Simulation summary

When Na3MgP [P-3m1] is calculated with DFT-r2SCAN, the calculated band gap is 0.00 eV.

We ran DFT-HSE06 on LaCoO3 [R-3c] and found that its calculated band gap is 2.64 eV. In the lab, LaCoO3 (R-3c) shows a band gap of 0.8 eV (perovskite, approximate value).

When BaTi4O9 [Pmmn] is calculated with DFT-r2SCAN, the calculated band gap is 3.22 eV. As measured, BaTi4O9 (Pmmn) has a band gap of 3.7 eV.

We ran DD-r²SCANH on LiMg2AlS4 [I-4] and found that its calculated band gap is 5.72 eV.

When cristobalite-type PON [I2_12_12_1] is calculated with DFT-HSE06, the calculated band gap is 6.74 eV.

When KHf2SbS6 [P-31m] is calculated with DFT-HSE06, the calculated band gap is 2.35 eV.

When Hf3ZrC2 [R-3m] is calculated with DFT-r2SCAN, the calculated band gap is 0.00 eV.

We ran DFT-HSE06 on CsFeAlH6 [C2/m] and found that its calculated band gap is 3.84 eV.

When CdTe [R3m] is calculated with G0W0 with spin-orbit coupling, the calculated band gap is 1.64 eV. In experiments on CdTe (F-43m), the band gap is 1.4 eV (298 K, direct).

When Tl2HgS2 [C2/m] is calculated with DFT-r2SCAN, the calculated band gap is 1.09 eV.

When SrTa2O6 [C2/m] is calculated with DFT-HSE06, the calculated band gap is 5.83 eV. In the lab, SrTa2O6 (orthorhombic, Pnma) shows a band gap of 4.4 eV.

We ran DFT-HSE06 on Be3As2 [P-1] and found that its calculated band gap is 1.16 eV.

We ran rev-vdW-DF2 on (As2F2)(AsCl3)6 [P-1] and found that its calculated band gap is 2.00 eV.

When TaSbO4 [C2/c] is calculated with r²SCANh, the calculated band gap is 3.61 eV. In experiments on TaSbO4 (Pna21), the band gap is 3.7 eV (powder, diffuse reflectance).

We ran DFT-HSE06 on Li3AgNb4O12 [Im-3] and found that its calculated band gap is 3.33 eV.

When Mg5ZnSn6Sb12 [I-4] is calculated with DFT-r2SCAN, the calculated band gap is 0.36 eV.